1. InNaO$_2$ (space group R$\bar{3}$m, #166): PBE+D3 cell length a 3.256 Å, cell parameter along the c axis 16.343 Å [experiment: a = 3.235, c = 16.35 Å (CsCl2I type)]
2. NiSc (space group Pm$\bar{3}$m, #221): BEEF-vdW cell length a 3.176 Å [experiment: a = 3.171 Å (diffraction)]